Calculated properties

DFT (PBEsol) run on In5GaSbAs5 (space group Cm) finished: mean distance from the Sb site to its 4 nearest neighbours = 2.733 Å
PBEsol+D3 run on GaAl3N4 (space group P-4m2) finished: volume = 10.7 Å³/atom
DFT (PBEsol) run on hexagonal La2O2S, biaxial ε∥ = -1.2%, (10-10) plane finished: lowest optical phonon at the zone centre (negative if imaginary) = 107.9 cm⁻¹, mean electronic relative permittivity = 5.405, long-wavelength refractive index (mean over directions) = 2.325 [lab value: unstrained La2O2S (P-3m1): electronic permittivity = 4.67; unstrained La2O2S (hexagonal, P-3m1): refractive index = 2.2 (single crystal)]
DFT (PBE) run on Ba2NbZrO6 (space group P4/mmm), at the lattice parameters of Pb2NbZrO6 finished: density of states within about 0.2 eV of the Fermi level = 0.223 states/eV per atom
DFT (PBEsol) run on α-quartz BeF2 (space group P3121) finished: volume = 11.3 Å³/atom [lab value: volume = 11.21 Å³/atom (100 K, diffraction)]
DFT (PBEsol) run on SiGe2N4 (space group I-42d), biaxial ε∥ = -0.5%, (001) plane finished: static dielectric constant = 11.1
GFN1-xTB (tight binding) run on ZrMoS4 (space group P-6m2) (remark: doubtful: it relaxed to a cell whose proportions differ from the given one's by over 8%) finished: shear modulus (Hill average) = 20.31 GPa, Young's modulus (Hill average) = 54.05 GPa, elastic constant C11 = 128.1 GPa, elastic constant C12 = 54.86 GPa, elastic constant C13 = 17.00 GPa
DFT (PBE) run on KLaZr2O6 (space group P4/mmm) finished: calculated band gap = 3.09 eV
PBE+D3(BJ) run on BiSbTe2 (space group P3m1), -1.2% uniaxial strain parallel to [1-100] finished: mean transverse strain = 0.391 %
r2SCAN meta-GGA run on Ta3WC4 (space group P-1), ordered, space group C2/m, 42% unlike pairs finished: density of states within about 0.4 eV of the Fermi level = 0.309 states/eV per atom, energy relative to the C2/m order with 46% unlike pairs = 6.760 meV/atom
r2SCAN+rVV10 run on InGaSSe (space group R3m) finished: hole mass (harmonic mean over directions) = 0.287 m_e
PET-OMat-S (machine-learned potential) run on HfPtSi2 (space group Pmc21), biaxial ε∥ = -1.2%, (010) plane finished: volume = 16.4 Å³/atom
PET-OMAD-S (machine-learned potential) run on Al3AsSb2 (space group P3m1), biaxial ε∥ = -2%, (10-10) plane finished: volume = 26.3 Å³/atom
DFT (PBEsol) run on β′-AgZn (space group Pm-3m) finished: density = 9.472 g/cm³, mean distance to the nearest neighbour = 2.702 Å, lattice constant a = 3.120 Å, mean distance from the Ag site to its 8 nearest neighbours = 2.702 Å [lab value: a = 3.162 Å (CsCl type (B2))]
PBE+D3(BJ) run on ZnSiN2 (space group P-6m2), at 6 GPa finished: change in volume = -5.071 %
DFT (PBE) run on C15 NbCo2 (space group Fd-3m) finished: formation energy = -0.17 eV/atom [lab value: formation enthalpy = -13.7 kcal/mol, or -0.198 eV/atom (298 K)]